{"compound": "monoclinic Ni2AuAgSn4", "space_group": "C2/m, No. 12", "system": "neutral Sn vacancy defect (next to 1 Ag, 2 Au and 3 Ni), supercell of 32 atoms", "method": "r2SCAN meta-GGA", "density of states within about 0.4 eV of the Fermi level [states/eV per atom]": 0.488}
{"compound": "tetragonal Zr5TaGe4", "space_group": "P4/m, No. 83", "method": "LAK", "density of states within about 0.4 eV of the Fermi level [states/eV per atom]": 0.580}
{"compound": "BaAl2Ge2", "space_group": "I4/mmm", "system": "(101) surface, 16.1 Å film", "method": "DFT-LDA", "work function [eV]": 4.22}
{"compound": "trigonal RbAgSiF6", "space_group": "P312, No. 149", "system": "neutral F self-interstitial, supercell of 27 atoms", "method": "AM05", "net spin moment of the cell [μB]": 0.991, "largest spin moment on one atom [μB]": 0.322}
{"compound": "Sn4Ge3Si3", "space_group": "Imm2", "system": "As substituting for Sn (site 2 of 4), 25% As", "method": "GGA-PBEsol", "density of states within about 0.4 eV of the Fermi level [states/eV per atom]": 0.247}
{"compound": "Be3ZnTe3S", "space_group": "R3m", "method": "optPBE-vdW", "shear modulus (Hill average) [GPa]": 36.57, "Young's modulus (Hill average) [GPa]": 90.59, "energy of mixing from Be3ZnTe4 and Be3ZnS4 in the P-43m structure [meV/atom]": 61.27, "Poisson's ratio (Hill average)": 0.239, "longitudinal speed of sound in a polycrystal [km/s]": 4.756, "transverse speed of sound in a polycrystal [km/s]": 2.787}
{"compound": "orthorhombic ScHfAg", "space_group": "Pnma, No. 62", "method": "DFT-LDA", "remark": "doubtful: it includes the strain energy of another functional's geometry", "formation energy [eV per atom]": -0.12}
{"compound": "hexagonal InAl2C", "space_group": "P63/mmc, No. 194", "method": "GGA-PBEsol", "elastic constant C33 [GPa]": 229.3, "elastic constant C44 [GPa]": 27.75, "Poisson's ratio (Hill average)": 0.263, "longitudinal speed of sound in a polycrystal [km/s]": 6.026, "transverse speed of sound in a polycrystal [km/s]": 3.418, "elastic Debye temperature [K]": 462.0}
{"compound": "Pd4CuIn3", "space_group": "P4/mmm", "system": "Cd substituting for Pd (8-fold site), 1 in 16", "method": "GGA-PBEsol", "density of states within about 0.4 eV of the Fermi level [states/eV per atom]": 0.337}
{"compound": "cubic ordered Hf0.5Zr0.5Al2", "space_group": "F-43m, No. 216", "system": "Zr-site W, 1-in-4 replacement", "method": "GGA-PBEsol", "density of states within about 0.4 eV of the Fermi level [states/eV per atom]": 0.421}
{"compound": "CaPtAl", "system": "(10-10) film, about 12 Å thick (on the ordered crystal's own axes)", "method": "DFT-LDA", "work function [eV]": 2.25}
{"compound": "LuSbI6", "space_group": "C2", "system": "sheet, 2 layers", "method": "optB88-vdW", "ionization potential [eV]": 6.28}
{"compound": "ZrIn3", "system": "(100) film, about 11 Å thick, with Mg for the outermost In", "method": "GGA-PBEsol", "mean distance to the nearest neighbour [Å]": 2.975, "height between the outermost atoms [Å]": 8.655, "distance from a replaced site to the nearest atom of the rest of the film [Å]": 2.988}
{"compound": "rhombohedral ordered In0.5Al0.5Sb", "space_group": "R3m, No. 160", "system": "(11-20) slab, 4.5 Å thick", "method": "HSE06@PBE", "theoretical band gap [eV]": 1.79}
{"compound": "trigonal Sn3As2S6", "space_group": "P-3, No. 147", "method": "GGA-PBEsol", "remark": "without LO-TO splitting", "highest zone-center phonon frequency [cm⁻¹]": 350}
{"compound": "UPTe", "space_group": "I4/mmm", "method": "HSE06 hybrid DFT", "net magnetic moment [μB per atom]": 0.67, "lab value": "saturation moment per atom 0.4567 μB (5 K, spontaneous moment from easy-axis magnetisation)"}
{"compound": "orthorhombic Ca5Sn3H", "space_group": "Fmmm, No. 69", "system": "Ca-site Pb (4-fold site), 1-in-20 replacement", "method": "PET-OMat-S (machine-learned potential)", "substitution energy [eV]": 0.77}
{"compound": "trigonal Ba3SrNb2O9", "space_group": "P-3m1, No. 164", "method": "MACE-MPA-0 (machine-learned potential)", "volume [Å³ per atom]": 16.4, "lab value": "Ba3SrNb2O9 (P63/mmc): volume 16.33 Å³/atom (diffraction)"}
{"compound": "monoclinic ordered Hg0.6Zn0.4Se", "space_group": "Cm, No. 8", "system": "Hg-site Cd (site 2 of 3), 1-in-9 replacement", "method": "HSE06 hybrid DFT", "remark": "doubtful: it includes the strain energy of another functional's geometry", "substitution energy [eV]": -0.90}
{"compound": "triclinic SnGe5S3Te3", "space_group": "P1, No. 1", "system": "Te-site P (site 3 of 3), 1-in-12 replacement", "method": "HSE06 hybrid DFT", "theoretical widest gap near the Fermi level [eV]": 0.494, "theoretical gap between filled and empty levels [eV]": 0.000}
{"compound": "In5PAs4", "space_group": "I4/mmm", "system": "(100) surface, 7.9 Å film", "method": "r2SCAN meta-GGA", "mean distance to the nearest neighbour [Å]": 2.689, "distance between the film's outermost nuclei [Å]": 6.400, "shortest distance between two atoms [Å]": 2.598}
{"compound": "trigonal CV2", "space_group": "P-3m1, No. 164", "system": "vanadium-site Zr, 1-in-18 replacement", "method": "r²SCAN+rVV10", "density of states within about 0.4 eV of the Fermi level [states/eV per atom]": 0.567}
{"compound": "Ta2V2Si4As3P", "space_group": "I4mm", "method": "PBEsol+DMFT", "largest lasting moment of a d shell in the paramagnet [μB]": 0.096, "largest instantaneous moment of a d shell [μB]": 1.794, "mass enhancement of the quasiparticles": 1.104}
{"compound": "AlB2-type MgB2", "space_group": "P6/mmm", "system": "Cr substituting for Mg, 1 in 8", "method": "r2SCAN meta-GGA", "substitution energy [eV]": -0.58}
{"compound": "SrCu2As2", "space_group": "P4/nmm", "system": "(100) surface, 6.4 Å film", "method": "GGA-PBEsol", "surface energy [J/m²]": 0.84}
{"compound": "rhombohedral NaLiMgCoF6", "space_group": "R3, No. 146", "method": "PBEsol+SOC", "net magnetic moment [μB per atom]": 0.30}
{"compound": "Zr5Sn3P", "space_group": "P63/mcm", "system": "Sb substituting for Sn, 1 in 12", "method": "r2SCAN meta-GGA", "lattice constant a [Å]": 8.595, "lattice constant c [Å]": 5.948, "mean distance from the doped site to its 13 nearest neighbours [Å]": 3.228, "change in volume per atom [%]": -0.195}
{"compound": "triclinic W2Mo2Ni", "space_group": "P1, No. 1", "method": "r2SCAN meta-GGA", "volume [Å³ per atom]": 14.9}
{"compound": "monoclinic CaYO4", "space_group": "Cm, No. 8", "system": "(010) slab, 3.7 Å thick", "method": "SOGGA", "density of states within about 0.2 eV of the Fermi level [states/eV per atom]": 1.160}
{"compound": "RuIrCu", "space_group": "P4/nmm", "system": "(001) surface, 10.8 Å film", "method": "HSE06 hybrid DFT", "remark": "doubtful: it includes the strain energy of another functional's geometry", "surface energy [J/m²]": 3.48}
{"compound": "triclinic Mg2CoAs2O8", "space_group": "P-1, No. 2", "method": "GGA-PBEsol", "formation energy [eV per atom]": -1.71}
{"compound": "SrCo4Ge6", "system": "(001) film, about 8 Å thick (on the ordered crystal's own axes), with Si for the outermost Ge", "method": "GGA-PBEsol", "electron affinity [eV]": 4.21}